Crystal  Symmetry  Case  Functional  Remark  Mean atomic volume [A^3/atom]  observed
Y5HfN6  C2/m  at 15 GPa  r2SCAN  -  13.1  -
ZnPd$_{3}$La$_{2}$Sb$_{4}$  P$\bar{4}$m2  -  SOGGA  -  22.2  -
UNaO$_{4}$  R$\bar{3}$m  -  HSE06  -  13.4  volume = 13.28 Å³/atom (diffraction)
Sn$_{3}$Cr  I4/mmm  -  PET-OMat-S (machine-learned potential)  -  24.5  -
In$_{6}$Mg$_{2}$SrBa  C222  (001)-plane biaxial strain: -3%  r2SCAN  -  27.6  -
ZrReSe$_{4}$  Cmmm  -  r2SCAN  -  24.0  -
C$_{4}$H$_{9}$NO$_{4}$Se  Pc  (001)-plane biaxial strain: +0.8%  PET-OMat-S+D3(BJ) (machine-learned potential)  -  9.7  -
SbNO  I2$_{1}$2$_{1}$2$_{1}$  -  r2SCAN  -  20.0  -
RuSrN$_{3}$  Cmcm  -  r2SCAN  -  14.7  -
SiO$_{2}$  P2$_{1}$/c  -  PET-OMAD-S (machine-learned potential)  -  13.1  SiO2 (P3121): volume = 12.56 Å³/atom (diffraction)
SnNiPd  P$\bar{6}$2m  -  r2SCAN+rVV10  -  15.3  -
GaNiTi$_{4}$N$_{2}$  P$\bar{6}$m2  uniaxial [1$\bar{1}$00] strain of -0.5%  r2SCAN  -  12.4  -
C$_{6}$H$_{10}$N$_{2}$O$_{4}$  Ibam  under an applied pressure of 3 GPa  r2SCAN+D3(BJ)  -  7.1  C6H10N2O4 (Ibam) at ambient pressure: volume = 8.17 Å³/atom (293 K, diffraction)
PtTaSi  Pnma  -  HSE12  -  15.0  -
CrCs$_{2}$Br$_{6}$  Fm$\bar{3}$m  uniaxial [110] strain of +3%  optB88-vdW  -  31.8  -
Mo$_{5}$Al  Cmmm  -  HISS  -  15.2  -
ordered In$_{0.6}$Sc$_{0.4}$N  C2/m  -  PET-OMAD-S (machine-learned potential)  -  12.0  -
AsTe  Fm-3m  +1% uniaxial strain along [001]  HISS+SOC  -  25.2  -
BiNS2F6  Cmmm  -  SevenNet-0+D3(BJ) (machine-learned potential)  doubtful: it relaxed to a cell whose proportions differ from the given one's by over 8%  15.9  -
CH$_{7}$N$_{7}$O$_{4}$  Pc  (001)-plane biaxial strain: +1.5%  PET-OMat-S+D3(BJ) (machine-learned potential)  -  9.3  unstrained CH7N7O4 (Pc): volume = 9.59 Å³/atom (293 K, diffraction)
K2CdSnBr6  R3  -  PBEsol  -  33.5  -
Ga4Al3In3P4Sb6  Cm  at 3 GPa  r2SCAN  -  25.8  -
GaAuNa$_{2}$F$_{6}$  C2/m  (100)-plane biaxial strain: +1%  r2SCAN  -  14.2  -
La3Fe2Sn7  Cmmm  -  PBEsol  -  24.2  -
ZrMgLiNaSe$_{4}$  P2/m  uniaxial [100] strain of -1.5%  CHGNet 0.3.0 (machine-learned potential)  -  22.5  -
C$_{12}$H$_{10}$Cl$_{2}$ZnN$_{2}$O$_{4}$  P$\bar{1}$  -  rVV10  -  10.4  -
Zn$_{2}$BeSe$_{2}$Te  P3m1  -  PET-OMAD-S+D3(BJ) (machine-learned potential)  -  21.5  -
TiW$_{3}$C$_{2}$Ge$_{2}$  P3m1  -  r2SCAN+SOC  -  13.3  -
Sn$_{6}$Cu$_{3}$Ag$_{2}$Pd  P3m1  -  r2SCAN  -  20.3  -
SnGePb6  Pmm2  at 1.5 GPa  PBEsol  -  36.4  -
Cd4HgZnTe6  P3m1  +3% uniaxial strain along [0001]  r2SCAN  -  34.7  -
Zr3PdSi3  C2/m  -  PBEsol  -  16.9  -